First-principles data

At the hybrid DFT (HSE06) level, Ba4Sr2O5N (C2) (dopants on nearby sites) (remark: doubtful: the run may have ended in a false, metastable or unconverged electronic or spin state) shows a computed widest gap near the Fermi level of 0.353 eV and a computed gap between filled and empty levels of 0.000 eV.
When undoped SrNbNO2 (perovskite, I4/mcm) is measured, the band gap is 1.8 eV (powder, UV-vis diffuse reflectance spectroscopy). At the hybrid DFT (HSE06) level, La incorporated on the Sr sublattice in SrNbNO2 (P4mm) (1 out of 8) shows a computed widest gap near the Fermi level of 2.682 eV and a computed gap between filled and empty levels of 0.000 eV.
At the DD-r2SCANH level, the barium copper oxide BaCu2O2 (I41/amd) shows a computed widest gap near the Fermi level of 2.958 eV and a computed gap between filled and empty levels of 2.958 eV.
According to WC, the strontium aluminum niobium oxide Sr2AlNbO6 (Fm-3m) has a computed widest gap near the Fermi level of 2.924 eV and a computed gap between filled and empty levels of 2.924 eV.
According to PBE0, a neutral S vacancy (site 1 of 2) in CsScS2 (R3m) (28-atom cell) (remark: doubtful: the moment doesn't fit the electron count, so bands are partly filled on this k-mesh) has a computed widest gap near the Fermi level of 2.075 eV, a computed gap between filled and empty levels of 0.000 eV, a net spin moment of the cell of 1.25 μB and a largest spin moment on one atom of 0.096 μB.
According to DFT (r2SCAN), Si substituting for Ga (site 3 of 7) in Ga7P2As4Sb (R3m) (1 in 21) has a computed widest gap near the Fermi level of 0.758 eV and a computed gap between filled and empty levels of 0.000 eV.
When Sr3Ti2O7 (I4/mmm) is measured, the band gap is 3.2 eV (layered perovskite). According to BLYP, Ruddlesden–Popper Sr3Ti2O7 has a computed widest gap near the Fermi level of 1.976 eV and a computed gap between filled and empty levels of 1.976 eV.
According to DD-r2SCANH, Hf3SnS4Se4 (P3m1) has a computed widest gap near the Fermi level of 1.432 eV and a computed gap between filled and empty levels of 1.432 eV.